Computed values

With anisotropic Eliashberg theory in PBEsol, we obtain for Ca2GeRh3 (space group R-3m, rhombohedral) a Tc obtained by solving the anisotropic Eliashberg equations of 0.1 K.

When BaO5Si2 (Pnma) is measured, the static permittivity is 6.7 (polycrystal, 92% dense, Hakki-Coleman resonator). Calculations on high-BaO5Si2 with r2SCAN0 yield a static εr of 8.0.

Calculations on Ga5La3O12 (space group Ia-3d, cubic) with r2SCANh yield a calculated minimum direct band gap of 4.58 eV, a crystal density of 6.31 g/cc and a formation energy ΔEcp relative to the most competing phases of 1 meV atom⁻¹.

With HSE, we obtain for AsSb3Te6 (space group P21/m, monoclinic) a calculated band gap of 0.34 eV.